r²SCAN run on YCs3F6 [Fm-3m] finished: formation energy per atom = -3.53 eV per atom
r²SCAN run on Sr5Ni3Al2O14 [C2] finished: magnetic moment = 0.00 μB/atom
r²SCAN run on LaOBr [P4/nmm] finished: mass density = 5.95 g/cm³, formation energy with respect to competing phases = -161 meV/atom, E_coh per atom = 6.00 eV per atom; vs expt.: density = 6.11 g/cm³ (PbFCl type, X-ray density from lattice constants, X-ray diffraction)
r2SCAN+rVV10 run on BaW2S7 [C2] finished: mass density = 3.67 g/cm³, formation energy with respect to competing phases = 247 meV/atom, E_coh per atom = 4.89 eV per atom
r²SCAN run on antiperovskite InSc3N finished: magnetic moment = 0.00 μB/atom
r²SCAN run on A15 SnMo3 [Pm-3n] finished: cell volume per atom = 16.5 Å³ per atom
r2SCAN+rVV10 run on BaSbF5 [Pbcm] finished: stabilisation energy of the self-trapped hole relative to the delocalised hole = 1.29 eV, depth of the hole polaron level = 2.99 eV
HSE06 run on Ba3Ag4S5 [P63/mmc] finished: calculated band gap = 1.97 eV
r2SCAN+rVV10 run on LiLaS2 [R-3m] finished: magnetic moment = 0.00 μB/atom
r²SCAN run on Al7Cu16Sm6 [Cm] (remark: 4f moments left out) finished: magnetic moment = 0.00 μB/atom
RPBE run on LuPdAl2 [Cmcm], (010) surface finished: N adsorption energy (RPBE) = -1.61 eV
HSE06 run on MoTeO6 [R-3] finished: calculated band gap = 2.92 eV
r²SCAN run on Rh3P2 [P-4m2], (100) surface finished: electron work function = 4.63 eV
r²SCAN run on NaBaH3 [Pm-3m] finished: calculated band gap = 2.72 eV
TASK run on La3CaH11 [R3m] finished: TASK-calculated energy separation between the lowest direct gap and the fundamental gap = 1.02 eV
r2SCAN+rVV10 run on TiInSBr5 [P-1] finished: calculated band gap = 1.85 eV
r²SCAN run on Mo2AlKO8 [P-3m1] finished: high-frequency dielectric constant ε_∞ (r2SCAN) = 2.95
PBE run on ZnCu2Ni [P4/mmm] finished: magnetic moment = 0.00 μB/atom
r2SCAN+rVV10 run on Cu2Yb3Te4 [F-43m] finished: mass density = 7.95 g/cm³, E_coh per atom = 4.00 eV per atom, total density of states (TDOS) at E_F = 0.58 per eV per atom
r²SCAN run on double perovskite Cs2NaScBr6 [Fm-3m] finished: formation energy per atom = -2.03 eV per atom
RPBE run on Cu2La3Si4 [P-62m], (0001) surface finished: N adsorption energy (RPBE) = -2.03 eV
r2SCAN+rVV10 run on antiperovskite AlLa3N, (211) surface finished: electron work function = 2.63 eV
learned potential, on a structure that it relaxed and DFT didn't run on PtPr3P2 [Cmcm], (010) surface finished: E_ads(H) from an ML potential on its own relaxed geometry without DFT relaxation = -0.46 eV, E_ads of CH3 (MLIP energy and geometry, no DFT relaxation) = 0.56 eV, E_ads(H) − E_ads(CH3) (ML potential energies and geometry, not DFT-relaxed) = -1.01 eV
PBEsol ΔSCF, scaled to measurement run on YSF [P63mc] finished: estimated E_abs (Ce³⁺, lowest 4f→5d) = 2.70 eV